Computed values

formula, space group, case, theory, result, expt.
rhombohedral V2Ta3Nb2C7, R3m, -, DFT-r2SCAN, a-axis length 3.117 Å; length of lattice vector c 52.86 Å; crystallographic density D_x 10.24 g/cm3; average nearest-neighbour interatomic distance 2.180 Å, -
orthorhombic PuGe, Pnma, +1% biaxial strain in the (100) plane, DFT-PBEsol, a-axis length 8.367 Å; cell length b 4.022 Å; length of lattice vector c 5.301 Å; crystallographic density D_x 11.79 g/cm3; average nearest-neighbour interatomic distance 2.792 Å; shortest Pu nearest-neighbour distance 2.950 Å, -
rhombohedral CdSn3Se4, R-3m, -, DFT-r2SCAN, a-axis length 4.214 Å; length of lattice vector c 40.96 Å; crystallographic density D_x 6.204 g/cm3; average nearest-neighbour interatomic distance 2.955 Å, -
tetragonal CFN, I4mm, at 4 GPa, HSE06+D3, a-axis length 3.931 Å; length of lattice vector c 5.137 Å; crystallographic density D_x 1.884 g/cm3; average nearest-neighbour interatomic distance 1.184 Å; mean first-shell distance ⟨R⟩ for the F site 1.250 Å, -
orthorhombic La2FeRhGe4, Amm2, -0.75% biaxial strain in the (010) plane, DFT-r2SCAN, a-axis length 4.149 Å; cell length b 4.287 Å; length of lattice vector c 17.77 Å; crystallographic density D_x 7.636 g/cm3; average nearest-neighbour interatomic distance 2.614 Å; shortest La nearest-neighbour distance 3.210 Å, -
tetragonal Fe4CoPd2Ni, I4/mmm, +1.2% biaxial strain in the (001) plane, DFT-PBEsol, a-axis length 5.211 Å; length of lattice vector c 7.161 Å; crystallographic density D_x 9.460 g/cm3; average nearest-neighbour interatomic distance 2.569 Å; shortest Pd nearest-neighbour distance 2.569 Å; longest Pd bond length in the first coordination shell 2.605 Å, -
Mo3Ru3AgAl, Pmm2, -, DFT-r2SCAN, a-axis length 4.890 Å; cell length b 4.998 Å; length of lattice vector c 4.873 Å; crystallographic density D_x 10.12 g/cm3; average nearest-neighbour interatomic distance 2.457 Å; shortest Al nearest-neighbour distance 2.612 Å, -
epsilon-cobalt metal, P4_132, -, DFT-PBEsol, a-axis length 5.963 Å; crystallographic density D_x 9.231 g/cm3; average nearest-neighbour interatomic distance 2.340 Å; shortest Co nearest-neighbour distance 2.259 Å; longest Co bond length in the first coordination shell 2.572 Å, a = 6.097 Å (ε (β-Mn type)); Co (P63/mmc): density = 8.7 g/cm³ (cast)
rhombohedral Pb3Cd2S3Te2, R3m, -1.5% uniaxial strain along [1-100], DFT-HSE06, a-axis length 4.203 Å; length of lattice vector c 52.01 Å; crystallographic density D_x 7.414 g/cm3; average nearest-neighbour interatomic distance 2.894 Å; shortest Te nearest-neighbour distance 2.993 Å; longest Te bond length in the first coordination shell 3.227 Å, -
tetragonal UFeGa5, P4/mmm, -, DFT-PBEsol, a-axis length 4.200 Å; length of lattice vector c 6.593 Å; crystallographic density D_x 9.174 g/cm3; average nearest-neighbour interatomic distance 2.586 Å, "a = 4.261, c = 6.734 Å (HoGa5Co type)"
monoclinic Ti6C3N2, C2/m, -2% biaxial strain in the (010) plane, DFT-r2SCAN, a-axis length 5.177 Å; cell length b 9.216 Å; length of lattice vector c 5.140 Å; crystallographic density D_x 5.050 g/cm3; average nearest-neighbour interatomic distance 2.048 Å; shortest C nearest-neighbour distance 2.011 Å, -
hexagonal Mg3Y3RhCuZn, P-6, -, DFT-r2SCAN, a-axis length 7.577 Å; length of lattice vector c 3.906 Å; crystallographic density D_x 4.886 g/cm3; average nearest-neighbour interatomic distance 2.806 Å, -
tetragonal Ni9GeSb2, P4/mmm, -3% uniaxial strain along [001], DFT-r2SCAN, a-axis length 3.690 Å; length of lattice vector c 10.54 Å; crystallographic density D_x 9.767 g/cm3; average nearest-neighbour interatomic distance 2.526 Å; shortest Sb nearest-neighbour distance 2.586 Å; longest Sb bond length in the first coordination shell 2.609 Å, -
orthorhombic Ti4Mn3Ru, Pmmm, -, DFT-PBEsol, a-axis length 2.974 Å; cell length b 4.217 Å; length of lattice vector c 8.369 Å; crystallographic density D_x 7.236 g/cm3; average nearest-neighbour interatomic distance 2.542 Å; shortest Ru nearest-neighbour distance 2.580 Å, -
ReSSe, P63mc, -, rev-vdW-DF2, a-axis length 3.157 Å; length of lattice vector c 12.87 Å; crystallographic density D_x 8.886 g/cm3; average nearest-neighbour interatomic distance 2.448 Å, -
rhombohedral YCo3, R-3m, +0.8% uniaxial strain along [0001], DFT-PBEsol, a-axis length 4.888 Å; length of lattice vector c 24.23 Å; crystallographic density D_x 7.917 g/cm3; average nearest-neighbour interatomic distance 2.517 Å; shortest Co nearest-neighbour distance 2.402 Å; longest Co bond length in the first coordination shell 2.512 Å, "unstrained YCo3 (R-3m): a = 5.02, c = 24.4 Å (diffraction)"
Kr, P63/mmc, at 8 GPa, HSE06+D3, a-axis length 3.450 Å; length of lattice vector c 5.634 Å; crystallographic density D_x 4.793 g/cm3; average nearest-neighbour interatomic distance 3.450 Å; shortest Kr nearest-neighbour distance 3.450 Å; longest Kr bond length in the first coordination shell 3.450 Å, "Kr (P63/mmc): a = 4 Å (film, 26 K); Kr (fcc, Fm-3m) at ambient pressure: density = 3.07 g/cm³"
HgZn5S5Se, P3m1, -, DFT-HSE06, a-axis length 3.915 Å; length of lattice vector c 19.37 Å; crystallographic density D_x 4.951 g/cm3; average nearest-neighbour interatomic distance 2.375 Å; shortest Se nearest-neighbour distance 2.434 Å; longest Se bond length in the first coordination shell 2.467 Å, -
orthorhombic ordered SrMn2Si1.5Ge0.5, Amm2, -, DFT-PBEsol, a-axis length 5.642 Å; cell length b 5.639 Å; length of lattice vector c 10.84 Å; crystallographic density D_x 5.317 g/cm3; average nearest-neighbour interatomic distance 2.508 Å, -
NiO, R-3m, -, DFT-PBEsol, a-axis length 2.923 Å; length of lattice vector c 7.087 Å; crystallographic density D_x 7.096 g/cm3; average nearest-neighbour interatomic distance 2.060 Å; shortest Ni nearest-neighbour distance 2.060 Å; longest Ni bond length in the first coordination shell 2.060 Å, "a = 4.18 Å (NaCl type, rhombohedrally distorted), density = 6.79 g/cm³ (trigonal, 296 K, X-ray density)"
In5PAs4, Imm2, +1.5% biaxial strain in the (100) plane, DFT-r2SCAN, a-axis length 4.252 Å; cell length b 21.78 Å; length of lattice vector c 6.154 Å; crystallographic density D_x 5.272 g/cm3; average nearest-neighbour interatomic distance 2.626 Å; shortest P nearest-neighbour distance 2.591 Å, -
orthorhombic NiCu3Ru5, Imm2, -0.5% biaxial strain in the (001) plane, DFT-r2SCAN, a-axis length 3.640 Å; cell length b 7.933 Å; length of lattice vector c 7.840 Å; crystallographic density D_x 11.07 g/cm3; average nearest-neighbour interatomic distance 2.570 Å; shortest Ru nearest-neighbour distance 2.566 Å, -
orthorhombic BaSnBi2, Cmcm, +1% biaxial strain in the (100) plane, DFT-r2SCAN, a-axis length 4.825 Å; cell length b 12.68 Å; length of lattice vector c 9.288 Å; crystallographic density D_x 7.881 g/cm3; average nearest-neighbour interatomic distance 3.311 Å; shortest Ba nearest-neighbour distance 3.570 Å, -
orthorhombic Ta5B6, Cmmm, -, DFT-r2SCAN, a-axis length 3.146 Å; cell length b 22.67 Å; length of lattice vector c 3.291 Å; crystallographic density D_x 13.72 g/cm3; average nearest-neighbour interatomic distance 2.094 Å, "a = 3.139, b = 22.602, c = 3.289 Å (diffraction, on the paper's own axes)"